Calculated properties

crystal & symmetry & system & lab value & functional & volume [Å³/atom] \\
\hline
lead metavanadate & C2/m, monoclinic & +1% biaxial strain in the (001) plane & - & rev-vdW-DF2 & 14 \\
TiCoNi2Ge4 & Pm & - & - & WC & 14 \\
cesium tetrafluoroaluminate & I-4m2, tetragonal & - & CsAlF4 (P-62m): volume 16.12 Å³/atom (diffraction) & SCAN & 19 \\
Al$_2$Gd$_3$P$_4$ & C2/c, monoclinic & - & - & PBE+U & 21 \\
Br$_2$LiTl & P4/mmm, tetragonal & - & - & PET-OMAD-S (machine-learned potential) & 26 \\
Ba$_2$O$_6$SnTi & P4/mmm, tetragonal & - & - & rigid-ion Morse (force field) & 13 \\
SiSn & Pmma, orthorhombic & -1% uniaxial strain along [010] & - & MACE-MPA-0 (machine-learned potential) & 27 \\
Fe$_4$MnNi$_{11}$ & Cm, monoclinic & - & - & SevenNet-0 (machine-learned potential) & 11 \\
SiGe7 & P3m1 & -3% uniaxial strain along [0001] & - & PBEsol & 22 \\
GeSiO4 & Cmmm & +1.5% biaxial strain in the (001) plane & - & PET-OMAD-S+D3(BJ) (machine-learned potential) & 9 \\
rutile germanium dioxide & P4$_2$/mnm, tetragonal & +0.75% uniaxial strain along [001] & unstrained GeO2 (P42/mnm): volume 9.26 Å³/atom (diffraction) & PET-OMAD-S (machine-learned potential) & 9 \\
NbO$_6$Pb$_2$Sb & Amm2, orthorhombic & +1% biaxial strain in the (010) plane & - & MACE-MPA-0 (machine-learned potential) & 20 \\
CsCl-type LiAu & Pm-3m & - & - & MACE-MPA-0 (machine-learned potential) & 15 \\
Na4ZrCO6 & C2 & +3% biaxial strain in the (010) plane & - & LDA & 13 \\
CuPt-ordered As$_2$GaIn & R3m, rhombohedral & -1% biaxial strain in the (0001) plane & - & PET-OMAD-S (machine-learned potential) & 25 \\
O$_7$TaY$_3$ & Cmcm, orthorhombic & - & O7TaY3 (C2221): volume 13.17 Å³/atom (diffraction) & PBE & 13 \\
scandium aluminate & R32, rhombohedral & - & ScAlO3 (Pnma): volume 9.30 Å³/atom (293 K, diffraction) & PBE & 10 \\
GeSi$_5$Sn$_2$ & Cm, monoclinic & +2% uniaxial strain along [100] & - & PBEsol & 24 \\
HgS$_2$Sn & P4mm, tetragonal & - & - & rev-vdW-DF2 & 25 \\
HgIn$_4$MgS$_8$ & F-43m, cubic & - & - & PBEsol & 23 \\
CaO$_6$SrZr$_2$ & P4/mmm, tetragonal & - & - & r²SCAN & 14 \\
Cd2STe & P4/mmm & - & - & r²SCAN & 24 \\
MgZn2O3 & C2 & - & - & MACE-MPA-0 (machine-learned potential) & 12 \\
tetragonal barium peroxide & I4/mmm, tetragonal & - & volume 16.33 Å³/atom (diffraction) & PBE & 17 \\
PdAu7 & Cmmm & -3% uniaxial strain along [100] & - & PBEsol & 17 \\
CdHgBe3Se5 & Imm2 & +1.2% uniaxial strain along [100] & - & MACE-MPA-0+D3(BJ) (machine-learned potential) & 21 \\
HfO$_6$Pb$_2$Ti & P4mm, tetragonal & +1.5% biaxial strain in the (100) plane & - & PBEsol+U & 14 \\
Ge$_5$Si$_4$Sn & R3m, rhombohedral & - & - & PBEsol & 23 \\
BaPb$_4$Sr$_3$ & Cm, monoclinic & - & - & PET-MAD-S 1.6 (machine-learned potential) & 38 \\
Pb2ZrSnO6 & I4mm & - & - & LAK & 15 \\
TlSe-type thallium indium ditelluride & - & +1% biaxial strain in the (110) plane & unstrained TlInTe2 (I4/mcm): volume 32.28 Å³/atom (diffraction) & LDA & 30 \\
CHf$_2$MoN$_2$ & Imm2, orthorhombic & - & - & PBE & 11 \\